Calculated properties

When La3Si2N3O4 [I-4m2] is calculated with SG4, the calculated widest band gap in the vicinity of the Fermi level is 1.135 eV and the calculated E_gap (HOMO-LUMO) is 1.135 eV.
When Os2GdSi2(100) surface [I4/mmm] (8.3 Å slab) is calculated with HSE06, the work function Φ is 4.54 eV.
We ran LDA on Ga2In3P5(100) surface [C2] (9.0 Å slab) and found that its calculated E_gap is 1.05 eV.
We ran BEEF-vdW on TiZnNa2SSe3 [Cm] (remark: doubtful) and found that its direction-averaged hole mass mh (harmonic mean) is 1.037 m_0.
When Pd2Co8Ni [C2/m] is calculated with PBEsol, the heat of formation is 0.05 eV/atom.
Measurements on TiSrO3 (perovskite, Pm-3m) find a band gap of 3.25 eV (ellipsometry). We ran LDA on TiSrO3 [R-3c] and found that its calculated widest band gap in the vicinity of the Fermi level is 1.863 eV and its calculated E_gap (HOMO-LUMO) is 1.863 eV.
We ran PBEsol on Ba2SiO2S2(010) surface [P21/m] (12.1 Å slab) and found that its ionization energy is 5.50 eV.
We ran r2SCAN on an In_Mg center in Fe3Mg2P [R-3m] (doped with 6.25% indium) (remark: not the ground state) and found that its N(E) within ~0.4 eV of EF is 0.600 states/eV per atom, its spin polarization near the Fermi level is -39.36 %, its net μ_spin per cell is 45.49 μB and its largest single-site spin moment (m_max) is 2.147 μB.
We ran PBEsol on a Ti_Bi center in BiCd2YO6 [R3] (sublattice concentration 1/4) and found that its net μ_spin per cell is 1 μB and its largest single-site spin moment (m_max) is 0.168 μB.
We ran r²SCAN+rVV10 on the (10-11) surface of Ti2Ni2Zn3 [R-3m] (10.7 Å film) and found that its work function Φ is 3.41 eV.
We ran HSE06 on a V_O⁰ center (4-fold site) in InBi2O4F [C2/m] (24 atoms per supercell) and found that its calculated widest band gap in the vicinity of the Fermi level is 2.054 eV and its calculated E_gap (HOMO-LUMO) is 2.054 eV.
When a V_O⁰ center (5-fold site) in AlMg6O8 [Fm-3m] (60-atom supercell, referenced to the pure elements) is calculated with r²SCAN+rVV10, the E_form is 0.47 eV.
When a Pb_Mg center in Cu2MgCa2 [P-3m1] (sublattice concentration 1/6) is calculated with HSE06, the N(E) within ~0.4 eV of EF is 0.548 states/eV per atom.
We ran r2SCAN on Au2MgBa(10-10) surface [R-3m] (8.1 Å slab) and found that its N(E) within ~0.2 eV of EF is 0.473 states/eV per atom.
When PbY6Ge3Si4 [P1] is calculated with r2SCAN, the mean interatomic distance between lead and its 9 nearest neighbouring atoms is 3.110 Å.
We ran vdW-DF3-opt1 on Rh3MnZr4 [P4/mmm] and found that its N(E) within ~0.2 eV of EF is 0.802 states/eV per atom.
We ran MACE-MPA-0 (machine-learned potential) on Ge substituting for Tl in Tl2Pt2O7 [Fd-3m] (1 in 8) and found that its substitution energy is -1.29 eV.
We ran optPBE-vdW on IrHf2Si2(100) surface [P4/mbm] (6.2 Å slab) and found that its N(E) within ~0.2 eV of EF is 0.644 states/eV per atom.
We ran PBEsol on PtCo4Ir(10-10) surface [P-3m1] (9.0 Å slab) and found that its avg. NN distance rNN is 2.412 Å, its z_max − z_min of the slab's atomic positions is 7.675 Å and its shortest interatomic distance is 2.313 Å.
When an As_O center (site 3 of 8) in Hf2BaO5 [C2/m] (sublattice concentration 1/30) is calculated with PBEsol, the net μ_spin per cell is 1 μB and the largest single-site spin moment (m_max) is 0.376 μB.
When a free-standing 2D crystal of CuI is calculated with r2SCAN, the unit-cell edge length a is 4.138 Å and the thickness d from the bottommost to the topmost atom is 3.800 Å.
We ran mTASK on Ni2MgAs(010) surface [Cmcm] (9.6 Å slab) and found that its work function Φ is 3.29 eV.
We ran BEEF-vdW on GaNi2La2(100) surface [C2/c] (13.6 Å slab) (remark: doubtful: it includes the strain energy of another functional's geometry) and found that its surface energy is 0.97 J/m².
When NiMnPd6S8 [P2/m] is calculated with MACE-MPA-0 (machine-learned potential), the aggregate shear-wave velocity VS is 2.263 km s⁻¹ and the Debye temperature derived from elastic moduli is 290.9 K.
When a V_Sc⁰ center (site 1 of 2) in In3Sc2YN6 [P4mm] (48-atom supercell, referenced to the pure elements) is calculated with PBEsol (remark: doubtful), the E_form is 9.18 eV.
When Cu5Ag4 [P3m1] is calculated with N12-SX, the N(E) within ~0.4 eV of EF is 0.230 states/eV per atom.
When GaCuMn [P-62m] is calculated with HSE06, the net magnetization is 1.37 μ_B/atom.
When the (110) surface of BaSr2Ca3 [P4/mmm] (9.7 Å film) is calculated with HSE06, the calculated E_gap is 0.00 eV.
We ran HSE06 on Y6C2N [C2/m] and found that its calculated E_gap is 0.00 eV.
We ran PBEsol on Al4PtGe [P4/mmm] and found that its lowest zone-centre optic mode frequency (negative when imaginary) is 105.9 cm^-1.
We ran MACE-MPA-0 (machine-learned potential) on Ni2FeMn2 [C2/m] and found that its cell volume per atom is 11.2 A^3/atom.
When Ca2SrBaTe8 [P422] is calculated with HSE06, the mass per unit volume is 5.383 g/cm³, the avg. NN distance rNN is 2.989 Å, the unit-cell edge length a is 6.980 Å, the length of lattice vector c is 8.395 Å, the mean interatomic distance between barium and its 8 nearest neighbouring atoms is 3.548 Å and the mean interatomic distance between strontium and its 8 nearest neighbouring atoms is 3.465 Å.